Computed values

Crystal	Space group	Case	Functional	Remark	Result	experiment
orthorhombic ordered Cd0.25Hg0.75S0.25Te0.75	Pmm2, #25	+2.25% axial strain in the [100] direction	DFT (LDA)	doubtful: so small a gap may close between the k-points	calculated bandgap energy 0.02 eV	-
rhombohedral Ba3Al3SiGe2	R32, #155	-	SCAN	-	average DOS within approximately ±0.2 eV of the Fermi level 0.504 states/eV per atom	-
trigonal HgZn5S3Se3	P3m1, #156	-	MACE-MPA-0 (machine-learned potential)	-	ΔHf -0.64 eV atom⁻¹	-
tetragonal SnZnO2	P4mm, #99	-	DFT (LDA)	-	calculated min. direct gap 1.855 eV	-
rhombohedral ordered Ti0.5Zr0.5O2	R-3m, #166	pressure: 5 GPa	DFT-r2SCAN	-	mh* (harmonic average over directions) 0.728 m_e	-
L12 MgAg3	Pm-3m, #221	-	SCAN	-	atomic volume 17.1 Å³/atom	volume 17.34 Å³/atom (diffraction)
trigonal GaAl2Sb2As	P3m1, #156	-	DFT-PBE	-	calculated density 4.388 g/cm³; average nearest-neighbor distance ⟨dNN⟩ 2.587 angstrom; cell parameter a 4.292 angstrom; c-axis length 10.49 angstrom; mean bond length between the Sb site and its 4 nearest neighbours 2.662 angstrom	-
monoclinic Nb2CrSe4	C2/m, #12	-1% axial strain in the [100] direction	SevenNet-0 (machine-learned potential)	-	atomic volume 19.5 Å³/atom	unstrained Nb2CrSe4 (C2/m): volume 19.17 Å³/atom (diffraction)
hexagonal HfMoCN	P-6, #174	-	MACE-MPA-0 (machine-learned potential)	without LO-TO splitting	highest-frequency Γ mode without LO–TO splitting 622 cm-1	-
tetragonal BaSnHf2O6	P4/mmm, #123	-	DFT-PBEsol	doubtful	average electron effective mass 0.84 m_e	-
tetragonal KLaSn2O6	I-42m, #121	(001) in-plane biaxial strain of -0.75%	DFT-PBEsol	-	cell parameter a 5.615 angstrom; c-axis length 8.320 angstrom; calculated density 6.475 g/cm³; average nearest-neighbor distance ⟨dNN⟩ 2.160 angstrom; minimum distance from K to its nearest neighbors 2.711 angstrom; longest K–neighbour distance in the first coordination sphere 3.494 angstrom	-
CdHgTe2	P3m1	at 1 GPa	MACE-MPA-0+D3(BJ) (machine-learned potential)	-	atomic volume 34.3 Å³/atom	-
CsSnBrCl2 perovskite	P4/mmm, #123	-	DFT-PBEsol	doubtful: it includes the strain energy of another functional's geometry	ΔHf -1.43 eV atom⁻¹	-
tetragonal KYInTaO6	P4mm, #99	-	DFT (LDA)	doubtful: it includes the strain energy of another functional's geometry	ΔHf -2.92 eV atom⁻¹	-
rhombohedral ordered InSb0.2As0.8	R3m, #160	-	HSEsol	-	calculated bandgap energy 0.00 eV	-
tetragonal MgLaInO4	I4mm, #107	-	DFT-PBEsol	-	atomic volume 12.5 Å³/atom	-
B7P3Sb4	R3m	-	PET-MAD-S 1.6+D3(BJ) (machine-learned potential)	-	atomic volume 15.0 Å³/atom	-
trigonal ordered In0.25Ga0.75S	P3m1, #156	-	rev-vdW-DF2	-	calculated bandgap energy 1.11 eV	-
NiCu	Cmmm	-	DFT (LDA)	-	mean Fermi velocity ⟨vF⟩ 3.274 10⁵ m/s	-
WReO6	P4/mmm	+1% uniaxial strain along [001]	DFT-PBEsol	-	calculated bandgap energy 0.00 eV	-
trigonal In2AlP2As	P-3m1, #164	-	PET-MAD-S 1.6 (machine-learned potential)	-	atomic volume 19.8 Å³/atom	-
trigonal ordered In0.5Ga0.5N	P3m1, #156	-	PET-OMAD-S (machine-learned potential)	without LO-TO splitting	highest-frequency Γ mode without LO–TO splitting 640 cm-1	-
orthorhombic HfZr2MoSi4	Pmmm, #47	pressure: 10 GPa	DFT-PBEsol	-	average DOS within approximately ±0.2 eV of the Fermi level 0.541 states/eV per atom	-
hexagonal Hf4VN3	P6_3/mmc, #194	-	PET-OMat-S (machine-learned potential)	without LO-TO splitting	highest-frequency Γ mode without LO–TO splitting 516 cm-1	-